Compound & Space group & System & Method & Remark & Volume per atom [Å³/atom] & observed \\
\hline
rhombohedral Ga5Al2As5Sb2 & #160 & +4.5% uniaxial strain along [0001] & PBEsol & - & 25.2 & - \\
rhombohedral Mg3Pt2Cd2 & #166 & - & r²SCAN & - & 19.0 & - \\
cubic WMn4Al & #216 & - & vdW-DF-cx & - & 11.9 & - \\
cubic ZrPd3 & #221 & - & PET-OMAD-S (machine-learned potential) & - & 15.6 & ZrPd3 (P63/mmc): volume = 15.74 Å³/atom (diffraction) \\
MoPt2-type VNi2 & - & +1.2% biaxial strain in the (001) plane & PBEsol & - & 11.2 & unstrained VNi2 (Immm): volume = 11.57 Å³/atom (diffraction) \\
tetragonal Sr2Fe2OSe2F2 & #139 & spins ferromagnetic & PBEsol & - & 16.6 & - \\
orthorhombic Fe5MnPd4 & #65 & - & PBEsol & - & 13.0 & - \\
A15 Cr3Pt & Pm-3n & at 5 GPa & r²SCAN & - & 12.2 & Cr3Pt (Pm-3n) at ambient pressure: volume = 13.08 Å³/atom (diffraction) \\
monoclinic CrPd2 & #11 & -1.2% biaxial strain in the (001) plane & PET-OMat-S (machine-learned potential) & - & 14.8 & - \\
orthorhombic Sr3NbN3 & #63 & - & vdW-DF2 & - & 21.2 & - \\
TiTa2Mo & P4/mmm & - & EAM (force field) & - & 17.2 & - \\
monoclinic BaAl2ZrO6 & #14 & +2.4% biaxial strain in the (001) plane & PBEsol & - & 13.9 & - \\
trigonal CaCd2AsSb & #156 & - & r2SCANh & - & 26.4 & - \\
monoclinic HfTi2CrC4 & #12 & - & HSE06 & - & 10.4 & - \\
hexagonal KZnAs & #194 & - & r²SCAN & - & 26.2 & volume = 26.43 Å³/atom (diffraction) \\
rhombohedral InGa3Al2N6 & #146 & -1% biaxial strain in the (11-20) plane & PET-OMat-S (machine-learned potential) & - & 11.8 & - \\
Eu2CuAu3Ge4 & C222 & - & PBEsol & - & 19.3 & - \\
rhombohedral In4BNP4 & #160 & -2.4% uniaxial strain along [0001] & r²SCAN & - & 20.5 & - \\
orthorhombic LuInS3 & #36 & - & LDA & - & 23.5 & - \\
monoclinic Cd2Hg4S3Se3 & #8 & -1.6% biaxial strain in the (100) plane & r²SCAN & - & 27.4 & - \\
monoclinic ordered TiSe0.75S0.25 & #5 & - & GFN1-xTB (tight binding) & - & 17.8 & - \\
tetragonal ZrO2 & #137 & - & rigid-ion Morse (force field) & doubtful & 11.0 & volume = 11.13 Å³/atom (diffraction) \\
orthorhombic B4N3P & #38 & - & PET-OMat-S (machine-learned potential) & - & 7.4 & - \\
triclinic C10H24Cu2N4O8 & #2 & at 2 GPa & HSE06+D3(BJ) & not the ground state & 7.7 & C10H24Cu2N4O8 (P-1) at ambient pressure: volume = 8.57 Å³/atom (123 K, diffraction) \\
triclinic Sn2SSeTe2 & #1 & - & PBEsol & - & 30.6 & - \\
hexagonal NbSe2 & #186 & +0.5% uniaxial strain along [11-20] & r2SCAN+D3(BJ) & - & 21.9 & unstrained NbSe2 (P-6m2): volume = 21.56 Å³/atom (diffraction) \\
trigonal ordered CdS0.5Se0.5 & #156 & - & PBEsol & - & 26.5 & - \\
orthorhombic ZnSnN2 & Pna21 & - & WC & - & 13.6 & - \\
tetragonal TiCo4Ir3 & #139 & at 9 GPa & CHGNet 0.3.0 (machine-learned potential) & - & 12.3 & - \\
cubic Hf4Rh4Sb3As & #215 & - & PBEsol & - & 19.6 & - \\
monoclinic Au3Ga3S3Te2Se & #8 & - & r²SCAN & - & 24.9 & - \\
orthorhombic Zr2FeCo2 & #71 & - & SevenNet-l3i5 (machine-learned potential) & - & 15.7 & - \\